Task: estimate the r²SCAN result for Mn₂Ho (Fd3̄m).
Answer: bulk modulus K 57 GPa

Q: What does r²SCAN give for IrMg₂H₇ (R3̄m)?
A: The bulk modulus K is 48 GPa.

Q: What does r²SCAN give for Zr2RuRh (P4/mmm)?
A: The bulk modulus K is 182 GPa.

Q: What does r²SCAN give for ScNi4Cd (F-43m)?
A: The bulk modulus K is 161 GPa.

Q: What does r2SCAN+U give for Ni₂MgO₃ (Immm)?
A: The bulk modulus K is 197 GPa.

Task: estimate the r²SCAN result for Zr₂SrBa₂O₇ (I4/mmm).
Answer: bulk modulus K 131 GPa

Q: What does r2SCAN+U give for NiSnS₂O₈ (C2/m)?
A: The bulk modulus K is 64 GPa.

Task: estimate the r²SCAN result for ZrNiBC (P4/nmm).
Answer: bulk modulus K 227 GPa

Q: What does r²SCAN give for Yb2Zn3Ge3 (C2/m)?
A: The bulk modulus K is 72 GPa.

Q: What does r²SCAN give for ordered Ba₀.₅Ca₁.₅Au (C2/m)?
A: The bulk modulus K is 23 GPa.

Q: What does r2SCAN+rVV10 give for Ge₃F₈ (P2₁/c)?
A: The bulk modulus K is 31 GPa.

Q: What does r2SCAN+rVV10 give for MgB₃F₁₂ (P6₃/m)?
A: The bulk modulus K is 25 GPa.

Task: estimate the r²SCAN result for RhBa₂O₄ (I4₁/acd).
Answer: bulk modulus K 116 GPa

Q: What does r²SCAN give for Ru₆Mo₂B (Fm3̄m)?
A: The bulk modulus K is 304 GPa.

Task: estimate the r²SCAN result for AlZr₃S (Cmcm).
Answer: bulk modulus K 123 GPa

Q: What does r2SCAN+rVV10 give for rhombohedral boron monosulfide?
A: The bulk modulus K is 60 GPa.
When BS (R-3m) is measured, the bulk modulus is 42.2 GPa (rhombohedral r-BS, powder, 300 K, synchrotron X-ray diffraction in diamond anvil cell).